With DFT (r2SCAN), we obtain for the (010) facet of MoNbSi8W2 in Cmmm (4.0 Å thick) a work function Φ of 4.5 eV.
With DFT-PBEsol, we obtain for a substitutional silicon impurity at the phosphorus site (SiP) in Al2NP in P3m1 (sublattice concentration 1/9) an a-axis length of 3.429 Å, a lattice parameter c of 5.869 Å, a ⟨dNN⟩ (dopant site, 4-fold coordination) of 2.349 Å and a relative variation of the volume per atom of -0.015 %.
Calculations on the (010) facet of ordered W0.8Mo0.2 in Fmmm (8.9 Å thick) with DFT (r2SCAN) yield a work function Φ of 4.9 eV.
With DFT-PBEsol, we obtain for rock-salt rubidium fluoride in Fm-3m a largest normal-mode wavenumber at the simulation cell's Brillouin-zone center of 170.7 1/cm.
With r²SCAN+D3(BJ)-ATM, we obtain for a neutral missing zinc atom (VZn) in Mg2O3Zn in P-3m1 (24 atoms/cell) a total spin moment ms of the cell of 2 μ_B and a maximum spin magnetic moment on a single atom of 0.232 μ_B.
Calculations on Na2LiSc3N3Cl3 in Cm with revPBE (remark: doubtful: it includes the strain energy of another functional's geometry) yield a formation energy referenced to the R3m phases of NaScNCl and LiScNCl of -1.331 meV/atom.
Calculations on monoclinic cobalt monogermanide in C2/m with DFT-PBE yield an a-axis length of 11.73 Å, a unit cell dimension b of 3.758 Å, a lattice parameter c of 4.927 Å, a ρ of 8.159 g/cm³, a mean distance to the closest neighbouring atom of 2.397 Å and a conventional unit-cell parameter β of 99.45 °. As measured, it has a = 11.65, b = 3.807, c = 4.945 Å (on the paper's own axes) and a density of 8.24 g/cm³ (Ni3Sn4 type, pycnometric).
With hybrid DFT (HSE06), we obtain for a neutral missing aluminum atom (VAl) (site 1 of 5) in Al5GaP6 in Cm (36 atoms/cell) a theoretical largest eigenvalue gap in the neighborhood of the Fermi level of 1.614 eV, a theoretical occupied-unoccupied gap of 0.836 eV, a total spin moment ms of the cell of 3 μ_B and a maximum spin magnetic moment on a single atom of 0.287 μ_B.
With DFT-PBEsol, we obtain for ScGaO3 in C2/m an atomic volume of 12 Å³ per atom.
Calculations on the (111) surface of antifluorite Li2Se in Fm-3m (6.9 Å film) with PBE0@PBE yield an electron affinity of 0.9 eV.
With HSE06@PBE, we obtain for the (100) surface of InGaAlN3 in P21 (4.9 Å film) an electron affinity of 4.0 eV.
Calculations on zirconium diboride in Cmmm with DFT-PBE yield an atomic volume of 10 Å³ per atom. In experiments on ZrB2 (P6/mmm), the volume is 10.18 Å³/atom (diffraction).
Calculations on the (111) facet of Al3Co in Pm-3m (6.5 Å thick) with DFT (LDA) yield a surface energy σ of 1.1 J/m2.
Calculations on the (010) facet of Ge2NiPd in P2_1/m (3.5 Å thick) with DFT-PBEsol (remark: doubtful) yield a density of states N(E) averaged over approximately EF ± 0.2 eV of 0.657 states/eV per atom.
With HSE06@PBE, we obtain for the (100) surface of HfZrO4 in Pmmn (7.2 Å film) a theoretical bandgap energy of 5.5 eV.
With DFT (LDA), we obtain for a neutral missing selenium atom (VSe) (next to 3 Mo) in MoSe2TaTe2 in P3m1 (24 atoms/cell) a density of states N(E) averaged over approximately EF ± 0.4 eV of 0.555 states/eV per atom.